When SnTcO4 [I4_1md] is calculated with HSE06, the calculated minimum vertical gap between the valence and conduction bands is 2.46 eV, the crystallographic density Dx is 6.75 g/cm³ and the decomposition energy (negative if stable) is 18 meV atom⁻¹.
We ran HSE06 on MnGaAlTe3Se [Pmn2_1] and found that its calculated band gap is 1.1 eV.
We ran r²SCAN with spin-orbit coupling, self-consistent on ScReMn2Fe6Ge2 [P3m1] and found that its MAE per unit volume K in r2SCAN with self-consistent spin-orbit coupling is -2.70 MJ/m³ and its magnetocrystalline anisotropy energy per magnetic site in r2SCAN with self-consistent spin-orbit coupling is -0.331 meV.
When ZnMo2O7 [P1] is calculated with HSE06, the calculated minimum vertical gap between the valence and conduction bands is 3.68 eV.
We ran r²SCAN+rVV10 on MoMn3As3 [C2/m] and found that its crystallographic density Dx is 7.11 g/cm³, its cohesive energy Ec is 4.01 eV per atom and its total DOS at the Fermi energy is 0.383 per eV per atom.
We ran r²SCAN+U on the LiMoO2 (001) surface [I4_1/amd] and found that its surface energy is 1.3 J m⁻².
When Lu2FeCoC2 [Pmmm] is calculated with PBEsol, the crystallographic density Dx is 9.76 g/cm³, the decomposition energy (negative if stable) is 17 meV atom⁻¹ and the total DOS at the Fermi energy is 0.86 per eV per atom.
When LiMn2Al [Fm-3m] is calculated with r2SCAN, the net spin moment is 0.0 μB/atom.
We ran r2SCAN on the (10-11) surface of ZrTi3Cr2Mn3Fe3 [P3m1] and found that its surface energy is 2.4 J m⁻².
We ran HSE06 on VBO4 [I41/amd] and found that its calculated minimum vertical gap between the valence and conduction bands is 2.43 eV.
When NaNd2Ir3O11 [Pn-3] is calculated with r2SCAN (remark: 4f levels left out), the calculated band gap is 0.0 eV.
When Na2HfF6 [P-31m] is calculated with r2SCAN, the elastic shear modulus is 26 GPa and the Young's modulus (Y) is 66 GPa.
We ran r²SCAN+DMFT on the frontier bands at 600 K on Ti2VO6 [P2_1/c] and found that its z component of the instantaneous local moment in frontier-band DMFT is 0.99 μB.
When Gd4Mo4O11 [Pbam] is calculated with r²SCAN+U, the net spin moment is 0.0 μB/atom.
We ran r2SCAN on Fe6CoPt [P4/mmm] and found that its largest site-resolved magnetic moment is 3.04 μB, its spontaneous magnetization is 2.29 T, its magnitude of the spin polarization at the Fermi level is 33 % and its FM stabilisation energy against the most favourable competing order is 200 meV per magnetic atom.
We ran HSE06 on Ag4O(SeO4) [I-4] and found that its calculated band gap is 1.2 eV.
We ran r²SCAN+rVV10 on CaY2Po4 [P2/m] and found that its ΔEf is -1.4 eV per atom.
In experiments on ThSiO4 (I41/amd), the formation enthalpy is -2118 kJ/mol (by oxide melt solution calorimetry). We ran PBE0 on α-thorium orthosilicate and found that its ΔEf is -3.5 eV per atom.
Experimentally, AgF (Fm-3m) has a volume of 14.89 Å³/atom (diffraction). We ran r2SCAN on AgF [P63/mmc] and found that its mean atomic volume is 18 Å^3/atom.
When BaMg5Bi4 [P-3m1] is calculated with r²SCAN+rVV10, the mean atomic volume is 31 Å^3/atom.
When Cu2HfO4 [P2_1/c] is calculated with r2SCAN, the calculated minimum vertical gap between the valence and conduction bands is 1.07 eV.
When the Sc2ZrO (110) surface [Cmmm] is calculated with r2SCAN, the work function φ is 3.5 eV.
We ran r2SCAN on Zn2BeO3 [Cmc2_1] and found that its net spin moment is 0.0 μB/atom.
We ran r²SCAN+rVV10 on Rh5As2 [R-3] and found that its crystallographic density Dx is 10.25 g/cm³, its decomposition energy (negative if stable) is 123 meV atom⁻¹, its cohesive energy Ec is 5.36 eV per atom and its total DOS at the Fermi energy is 0.50 per eV per atom.